First-principles data

ordered Sc0.5Al0.5N (C2/m, no. 12), S-on-N substitution (next to 3 Al and 3 Sc), substituted fraction x = 1/24 by DFT (PBEsol) => theoretical widest gap near the Fermi level 0.733 eV, theoretical gap between filled and empty levels 0.000 eV
HfZrS2Se2 (P3m1), As substituting for S (next to 3 Hf), 1 in 8 by hybrid DFT (HSE06) => theoretical widest gap near the Fermi level 0.580 eV, theoretical gap between filled and empty levels 0.000 eV
ScInAl2O6 (R3, no. 146), neutral In monovacancy, 40-atom supercell by DFT (r2SCAN) => theoretical widest gap near the Fermi level 3.402 eV, theoretical gap between filled and empty levels 0.331 eV
HfTi3O8 (Cmmm) by hybrid DFT (HSE06) => theoretical widest gap near the Fermi level 3.442 eV, theoretical gap between filled and empty levels 3.442 eV
Sr4SiIBr3 (P-43m, no. 215) by HSE03 => theoretical widest gap near the Fermi level 0.523 eV, theoretical gap between filled and empty levels 0.523 eV
ordered Hf0.75Zr0.25O2 (Pmm2, no. 25) by DFT (PBEsol) => theoretical widest gap near the Fermi level 4.269 eV, theoretical gap between filled and empty levels 4.269 eV
ordered GaSe0.5S0.5 (P3m1, no. 156), Br-on-Se substitution (site 2 of 2), substituted fraction x = 1/8 by DFT (LDA) (remark: doubtful: the moment doesn't fit the electron count, so bands are partly filled on this k-mesh) => theoretical widest gap near the Fermi level 0.493 eV, theoretical gap between filled and empty levels 0.000 eV
FeSi-type RuSi, Ge-on-Si substitution, substituted fraction x = 1/16 by HSE06@PBE => theoretical widest gap near the Fermi level 0.714 eV, theoretical gap between filled and empty levels 0.714 eV [experiment: undoped RuSi (P213): band gap = 0.26 eV (electrical transport)]
ordered W0.5Mo0.5SSe (Pm, no. 6), Cl-on-Se substitution (site 1 of 4), 12.5% Cl substitution by rev-vdW-DF2 => theoretical widest gap near the Fermi level 0.683 eV, theoretical gap between filled and empty levels 0.000 eV [experiment: W0.5Mo0.5SSe (alloy, P63/mmc): optical gap = 1.74 eV (nanostructure, UV-Vis absorbance)]
In2GaP3 (P3m1), neutral P vacancy (next to 1 Ga and 3 In), 24-atom cell by B3LYP (remark: doubtful) => theoretical widest gap near the Fermi level 0.488 eV, net spin moment of the cell 0.500 μB, largest spin moment on one atom 0.061 μB
ordered Hf0.5Zr0.5GeO4 (I-4, no. 82), neutral O monovacancy (site 2 of 2), 24-atom supercell by DFT (PBE) => theoretical widest gap near the Fermi level 2.767 eV, theoretical gap between filled and empty levels 2.767 eV
WMoS4, sheet, under +2% of biaxial strain in its plane by hybrid DFT (HSE06) => theoretical widest gap near the Fermi level 1.829 eV, theoretical gap between filled and empty levels 1.829 eV
Ga4Te2SeS, sheet by DFT (PBE) => theoretical widest gap near the Fermi level 1.556 eV, theoretical gap between filled and empty levels 1.556 eV
ordered GeS0.25Se0.25Te0.5 (Pm, no. 6), Bi-on-Se substitution, substituted fraction x = 1/4 by optB88-vdW => theoretical widest gap near the Fermi level 0.239 eV, theoretical gap between filled and empty levels 0.000 eV
BiInBr6, neutral antisite Bi on the In sublattice in a sheet, 32-atom simulation cell, biaxially strained in-plane by +2.4% by DFT (PBEsol) => theoretical widest gap near the Fermi level 2.981 eV, theoretical gap between filled and empty levels 2.981 eV
YGaAl4N6 (Cm, no. 8), neutral antisite Ga on the Al sublattice (site 4 of 4), 36-atom supercell by PBE0@PBE => theoretical widest gap near the Fermi level 4.645 eV, theoretical gap between filled and empty levels 4.645 eV
InGa3Al2N6 (P3m1, no. 156) by HSEsol => theoretical widest gap near the Fermi level 1.976 eV, theoretical gap between filled and empty levels 1.976 eV
rutile MnF2, Ga-on-Mn substitution, substituted fraction x = 1/8 by PBEsol+U (remark: doubtful: the moment doesn't fit the electron count, so bands are partly filled on this k-mesh) => theoretical widest gap near the Fermi level 1.656 eV, theoretical gap between filled and empty levels 0.000 eV [experiment: undoped MnF2 (rutile, P42/mnm): band gap = 9.0 eV]
In2S3 (R-3c) by PBE0 (remark: doubtful: the k-points may have missed a band edge, or a crossing of bands) => theoretical widest gap near the Fermi level 2.034 eV, theoretical gap between filled and empty levels 2.034 eV [experiment: In2S3 (β, I41/amd): band gap = 2.1 eV (indirect)]
defect chalcopyrite ZnIn2Se4, neutral antisite In on the Zn sublattice, 35-atom supercell by DFT (LDA) => theoretical widest gap near the Fermi level 0.811 eV, theoretical gap between filled and empty levels 0.000 eV [experiment: undoped ZnIn2Se4 (defect chalcopyrite, I-4): band gap = 1.82 eV (298 K)]
GaAlAs2 (P3m1) by HSEsol => theoretical widest gap near the Fermi level 1.591 eV, theoretical gap between filled and empty levels 1.591 eV
alpha-Si3N4 (P31c, no. 159), neutral Si self-interstitial, 28-atom supercell by PBE+rVV10L => theoretical widest gap near the Fermi level 1.872 eV, theoretical gap between filled and empty levels 0.795 eV [experiment: undoped Si3N4 (P31c): optical gap = 5.6 eV (powder, diffuse reflectance edge)]
GeSi5 (P3m1, no. 156) by DFT (PBE) => theoretical widest gap near the Fermi level 0.350 eV, theoretical gap between filled and empty levels 0.350 eV
YSc2In2N5 (R-3m, no. 166), neutral antisite In on the Sc sublattice, 30-atom supercell by HSEsol => theoretical widest gap near the Fermi level 2.808 eV, theoretical gap between filled and empty levels 2.808 eV